DFT results

powellite (calcium molybdate) by vdW-DF2 (remark: without LO-TO splitting) => highest phonon wavenumber at q = 0 (without LO–TO splitting) 827 cm^-1; vs lab value: highest zone-centre phonon 877 cm⁻¹ (Raman spectroscopy)
tetragonal potassium bifluoride by hybrid DFT (HSE06) (remark: without LO-TO splitting) => highest phonon wavenumber at q = 0 (without LO–TO splitting) 1383 cm^-1; vs lab value: highest zone-centre phonon 1450 cm⁻¹ (infrared absorption between 90 and 293 K)
NaI (Fm-3m) by r2SCAN0 (remark: without LO-TO splitting) => highest phonon wavenumber at q = 0 (without LO–TO splitting) 115 cm^-1; vs lab value: NaI (Fm-3m): highest zone-centre phonon 115 cm⁻¹ (film, far-infrared transmission)
rutile manganese(II) fluoride by hybrid DFT (HSE06) (remark: without LO-TO splitting) => highest phonon wavenumber at q = 0 (without LO–TO splitting) 471 cm^-1; vs lab value: highest zone-centre phonon 476 cm⁻¹ (polarized Raman scattering at room temperature)